First-principles data

Q: What does SCAN give for Mn2CoAl (F-43m)?
A: The total magnetic moment per atom is 2.0 Bohr magnetons per atom.
When it is measured, the saturation moment per atom is 0.4875 μB (polycrystal, 5 K, SQUID).

Task: estimate the DFT-PBEsol result for MnFe4Co2Pd (I4/mmm).
Answer: total magnetic moment per atom 2.2 Bohr magnetons per atom

Task: estimate the WC result for Co2AgCu (R-3m) (spins 90° spiral).
Answer: total magnetic moment per atom 0.0 Bohr magnetons per atom

Q: What does DFT-PBEsol give for LaFeSe3 (Pnma) (spins alternating (001) planes)?
A: The total magnetic moment per atom is 0.0 Bohr magnetons per atom.

Q: What does DFT-PBEsol give for Y2Ni3MnGe4 (P-4m2) (-2.4% biaxial strain in the (001) plane, other dimensions held)?
A: The total magnetic moment per atom is 0.2 Bohr magnetons per atom.

Q: What does DFT (LDA) give for rhombohedral BiFeO3 (+6.75% shear strain between [1-100] and [0001])?
A: The total magnetic moment per atom is 0.0 Bohr magnetons per atom.
Measurements on BiFeO3 (perovskite) find a saturation moment per atom of 0.01 μB (in a saturating field, 5 K, weak ferromagnetism of canted antiferromagnet, epitaxial film, SQUID magnetometry).

Q: What does OFR2 give for SrLaVO4 (Cmmm)?
A: The total magnetic moment per atom is 0.3 Bohr magnetons per atom.

Q: What does DFT-PBEsol give for cubic Laves phase HfCo2?
A: The total magnetic moment per atom is 0.1 Bohr magnetons per atom.

Task: estimate the DFT-r2SCAN result for Fe2Ni7 (P-62m) (+1.2% biaxial strain in the (10-10) plane).
Answer: total magnetic moment per atom 1.2 Bohr magnetons per atom

Q: What does HSEsol give for C10H22MnN4O16P4 (P-1) (at 2.5 GPa)?
A: The total magnetic moment per atom is 0.1 Bohr magnetons per atom.

Task: estimate the MS-B86bl result for Zn2Fe3Ge (R-3m) (spins parallel).
Answer: total magnetic moment per atom 1.0 Bohr magnetons per atom

Q: What does DFT-HSE06 give for Ba4TiRuO8 (Cmmm)?
A: The total magnetic moment per atom is 0.1 Bohr magnetons per atom.